Compound; Symmetry; System; Method; Remark; Result; observed
Mn-Co-Ni compound MnCo₄Ni₃; P4̄m2; biaxial ε_∥ = -0.8%, (100) plane; PET-OMat-S (machine-learned potential); -; mean atomic volume 11 A^3/atom; -
ZnSbBiSe; P4/nmm; external pressure of 3 GPa; DFT-PBEsol; -; DOS within ~0.2 eV of E_F 0.239 states/eV per atom; -
face-centered cubic Sc; -; -; DFT-PBEsol; -; B_0 54 GPa; Sc (α, close-packed hexagonal, P63/mmc): bulk modulus 56.6 GPa (300 K)
cesium oxide Cs₂O; R3̄m; -; revPBE+D3(BJ); doubtful: it relaxed to a cell whose proportions differ from the given one's by over 8%; calculated smallest direct gap 1.522 eV; smallest direct gap 2.2 eV (powder, 4.2 K, optical absorption)
tin selenide SnSe₂; -; two-dimensional (2D) nanosheet; DFT-HSE06; -; calculated smallest direct gap 1.868 eV; -
HfWO4; Pc; -0.75% biaxial strain in the (100) plane; MACE-MPA-0 (machine-learned potential); -; ⟨σ_∥⟩ (tension positive) -2.495 GPa; -
lanthanum scandium oxide LaScO₃; P3m1; -; HSE03; -; calculated smallest direct gap 5.172 eV; LaScO3 (Pnma): band gap 6.0 eV (onset of optical conductivity)
AlB₂N₃; Cmc2₁; biaxial ε_∥ = -0.8%, (010) plane; DFT-PBE; doubtful; orientationally averaged effective hole mass (harmonic average) 1.189 m_0; -
titanium iron sulfide Ti₄FeS₈; C2/m; external pressure of 2.5 GPa; LAK; -; DOS within ~0.4 eV of E_F 0.445 states/eV per atom; -
MoSSe; P6₃mc; +1.6% [11̄00] uniaxial strain; HSE06@PBE; -; calculated smallest direct gap 2.127 eV; -
zirconium telluride ZrTe₅; Cmcm; +3% [100] uniaxial strain; PBE+D3(BJ); -; "lattice constant a 4.092 angstrom; b-axis lattice constant 14.27 angstrom; c 13.45 angstrom; theoretical density 6.167 g/cm3; avg. NN distance r_NN 2.902 angstrom; shortest Te–X distance (X in the first shell) 2.786 angstrom"; "ZrTe5 (Cmcm): a = 3.987, b = 14.53, c = 13.724 Å (on the paper's own axes); unstrained ZrTe5 (Cmcm): density 6.079 g/cm³ (298 K, pycnometry)"
Mn2SiO4; Fd-3m; on the lattice of Co2SiO4; DFT (LDA); -; largest atomic spin magnetic moment 3.900 μ_B; unstrained Mn2SiO4 (tephroite, Pnma): ordered moment 4.33 μB (single crystal, for Mn, 20 K, M2 site, antiferromagnetic component, in applied magnetic field, polarized neutron diffraction)
iridium gold nitride IrAu₃N; Pm3̄m; -; revPBE; -; heat of formation 1.2 eV/atom; -
BiSbSeTe₂; Cm; ε = -2.4% along [100], all other strain components zero; r2SCAN+D3(BJ); -; "avg. NN distance r_NN 2.925 angstrom; shortest Se–X distance (X in the first shell) 2.720 angstrom; longest Se–X distance (X = first-shell neighbor) 3.239 angstrom"; -
niobium oxide Nb₂O₅; I4/mmm; -; PET-MAD-S 1.6 (machine-learned potential); -; mean atomic volume 19 A^3/atom; Nb2O5 (C2/c): volume 11.91 Å³/atom (diffraction)
Ag₂K₂SeTe; P4mm; biaxial ε_∥ = +2%, (001) plane; WC; -; calculated smallest direct gap 0.570 eV; -
BeGa2O4; P21/m; +3.6% biaxial strain in the (001) plane; WC; -; calculated energy gap 2.3 eV; -
TiVO4; P21/c; -1.5% biaxial strain in the (001) plane; WC; -; "DOS within ~0.4 eV of E_F 0.420 states/eV per atom; spin polarisation in the vicinity of the Fermi level 90.35 %; largest atomic spin magnetic moment 0.918 μ_B"; -
CoNiTaSi; P4mm; -; LAK; -; "DOS within ~0.2 eV of E_F 0.521 states/eV per atom; ⟨v_F⟩ 2.650 10⁵ m/s"; -
TiW3; P2/m; -; DFT-PBE; -; "theoretical density 15.48 g/cm3; avg. NN distance r_NN 2.723 angstrom; lattice constant a 2.778 angstrom; b-axis lattice constant 4.483 angstrom; c 5.249 angstrom; β (conventional cell) 100.4 °"; -
cubic perovskite TiBaO₃; -; -1% [001] uniaxial strain; DFT-PBE; doubtful; orientationally averaged effective hole mass (harmonic average) 1.188 m_0; -
barium titanium oxide BaTi₂O₅; C2/m; biaxial ε_∥ = +3%, (001) plane; DFT-PBE; -; effective mass of electrons 0.98 m_0; -
potassium niobium oxide K₃NbO₈; I4̄2m; -; PBE0@PBE; -; calculated energy gap 5.9 eV; -
gallium arsenide GaAs; P6₃/mmc; -; DFT-r2SCAN; -; mean atomic volume 19 A^3/atom; GaAs (F-43m): volume 22.59 Å³/atom (diffraction)
Ni₂PrB₂C; I4/mmm; -; DFT-PBE; -; "DOS within ~0.2 eV of E_F 1.562 states/eV per atom; spin polarisation in the vicinity of the Fermi level 70.12 %; largest atomic spin magnetic moment 1.753 μ_B"; -
WMoSe2Te2; P-6m2; -; rSCAN; -; effective mass of electrons 0.65 m_0; -
SnGeSi6; Cm; +0.8% biaxial strain in the (010) plane; PET-MAD-S 1.6 (machine-learned potential); -; mean atomic volume 22 A^3/atom; -
Sb₂S₃; -; two-dimensional (2D) nanosheet; PBE+D3(BJ); -; calculated energy gap 0.7 eV; -
tungsten molybdenum telluride WMoTe₄; -; two-dimensional (2D) nanosheet, uniaxial ε = -2% along the shortest lattice translation; DFT-r2SCAN; -; "density of states at the Fermi level 0.181 states/eV per atom; total energy per atom referenced to zero strain 3.812 meV/atom; in-plane uniaxial stress (+ tensile, − compressive) -1.619 N/m"; -
γ-AgMgSb; -; biaxial ε_∥ = +2.4%, (001) plane; MACE-MPA-0 (machine-learned potential); -; "total energy per atom referenced to zero strain 3.553 meV/atom; ⟨σ_∥⟩ (tension positive) 0.985 GPa"; -
Mn-Ag compound MnAg; R3̄m; -; DFT (LDA); not the ground state; magnetic moment per atom 1.8 μB per atom; -
AgSbS₂; Pmmm; biaxial ε_∥ = +2.4%, (001) plane; DFT-PBEsol; -; "DOS within ~0.2 eV of E_F 0.550 states/eV per atom; ⟨v_F⟩ 5.128 10⁵ m/s; total energy per atom referenced to zero strain 4.771 meV/atom; ⟨σ_∥⟩ (tension positive) 1.336 GPa"; -